When LiSc2Ni (P4/mmm) is calculated with r2SCAN, the mean density of states in a window of roughly ±0.2 eV centred on EF is 0.745 states/eV per atom and the mean Fermi velocity ⟨vF⟩ is 3.328 10⁵ m/s.
We ran LDA on Nb5CoZn4 (P4/mmm) and found that its theoretical E_gap is 0.0 eV.
We ran r2SCAN on MgCd6Te7 (R3m, no. 160) and found that its theoretical lowest direct bandgap is 1.301 eV.
When orthorhombic barium disilicide (Pnma, no. 62) is calculated with B1WC, the theoretical lowest direct bandgap is 1.655 eV. In the lab, BaSi2 (Pnma) shows a smallest direct gap of 1.39 eV (film, 500 nm, 295 K, direct absorption edge from photocurrent spectrum).
When RhIn (C2/m) is calculated with r2SCAN, the nearest-neighbor distance averaged over all atoms is 2.722 angstrom, the length of lattice vector a is 9.902 angstrom, the unit-cell edge length b is 3.098 angstrom, the c is 4.573 angstrom, the lattice angle β of the conventional cell is 103.8 ° and the average In-site bond length (13 nearest neighbors) is 2.954 angstrom.
When SnGeSi7C3 (Cm, no. 8) (-1.5% biaxial strain in the (001) plane) is calculated with MGGAC, the mean density of states in a window of roughly ±0.4 eV centred on EF is 0.143 states/eV per atom.
When ordered AlP0.6As0.4 (C2, no. 5) is calculated with PBEsol, the K0 is 81 GPa.
We ran PBEsol on Ti15Al6Bi2As (Fmmm, no. 69) and found that its formation enthalpy is -0.4 eV/atom.
When a 2D slab of vanadium(III) oxychloride is calculated with HSE06 (remark: doubtful: this k-mesh is coarse for a metal), the conduction band minimum below the vacuum level is 4.7 eV.
When ZnAl2Se4 (R-3m) (+3% biaxial strain in the (0001) plane) is calculated with r2SCAN-L, the mh* (harmonic average over directions) is 0.835 m₀.
We ran PBEsol on FePt4Zn (P4/mmm, no. 123) (-3% biaxial strain in the (001) plane) and found that its net magnetic moment μ is 0.6 Bohr magnetons per atom.
When MnCoIn (I4mm) is calculated with LDA, the atomic orbital magnetic moment (most magnetic element) is 0.022 μB.